CuHg2GaTe4 (I-42m) was studied in r2SCAN+rVV10, where its volume per atom equals 30.6 Å3/atom.
As measured, SrSb2O6 (P-31m) has a volume of 14.35 Å³/atom (294 K, diffraction). Within r2SCAN, PbSb2O6-type SrSb2O6 is found to have a volume per atom of 14.5 Å3/atom.
Within HSE06, AlSbO4 (I41md) is found to have a volume per atom of 10.2 Å3/atom.
Measurements on SnO (P4/nmm) find a volume of 17.48 Å³/atom (diffraction). Within r2SCAN, SnO (P213) is found to have a volume per atom of 18.2 Å3/atom.
Within HSE06+D3, AlS (R3m) is found to have a volume per atom of 20.9 Å3/atom.
Within r2SCAN+rVV10, Cu3VSeS3 (R3m) is found to have a volume per atom of 19.5 Å3/atom.
Within r2SCAN+rVV10, Sc13Os3Te8 (P-4n2) is found to have a volume per atom of 24.2 Å3/atom.
Within r2SCAN, Nb4C3N (R-3m) is found to have a volume per atom of 11.2 Å3/atom.
Within PBEsol, MgPt2Be2 (P42/mnm) is found to have a volume per atom of 12.2 Å3/atom.
Within r2SCAN, Be3SiO5 (P21) is found to have a volume per atom of 8.2 Å3/atom.
KCaVO4 (P21/c) was studied in HSE06, where its volume per atom equals 18.3 Å3/atom.
Within r2SCAN, Cu4SiAsSe4 (I-4) is found to have a volume per atom of 20.3 Å3/atom.
ScNi2B2C (P4/mmm) was studied in r2SCAN, where its volume per atom equals 10.1 Å3/atom.
TlBiSb (P-6m2) was studied in r2SCAN+rVV10, where its volume per atom equals 30.0 Å3/atom.
NaInSn3Ge2 (C2) was studied in r2SCAN, where its volume per atom equals 29.5 Å3/atom.
In experiments on VPd2 (Immm), the volume is 14.18 Å³/atom (diffraction). VPd2 (Immm) was studied in r2SCAN, where its volume per atom equals 14.4 Å3/atom.